{"formula": "TiOBr (titanium(III) oxybromide)", "sg": "Pmmn", "xc": "r2SCAN+DMFT on the frontier bands at 600 K, paramagnetic", "gap of the paramagnet by DMFT on the frontier bands [eV]": 2.3, "lasting local moment by DMFT on the frontier bands [μB]": 1, "experiment": "band gap 2.0 eV (single crystal, transmittance edge)"}